Crystal	Space group	System	Method	Atomic volume [A^3/atom]	lab value
CsCl-type rhodium aluminide	-	-	DFT-PBE	13.6	-
ScInGa2O6	R3	-1.5% biaxial strain in the (0001) plane	PET-MAD-S 1.6 (machine-learned potential)	10.6	-
MgAl2SnO6	R32	-	MACE-MPA-0+D3(BJ) (machine-learned potential)	9.6	-
ZnSnO2	P4mm	at 2 GPa	PBE+D3(BJ)	15.6	-
titanium(IV) sulfide (TiS2)	P63mc	-	rev-vdW-DF2	19.3	TiS2 (C2/m): volume 39.12 Å³/atom (diffraction)
Cu2CdSnO4	P-3m1	-	PET-OMat-S+D3(BJ) (machine-learned potential)	12.9	-
GaBNSb	Pmm2	-	DFT-PBEsol	16.7	-
MgGeO3	P4mm	-	MACE-MPA-0+D3(BJ) (machine-learned potential)	11.2	MgGeO3 (C2/c): volume 10.88 Å³/atom (293 K, diffraction)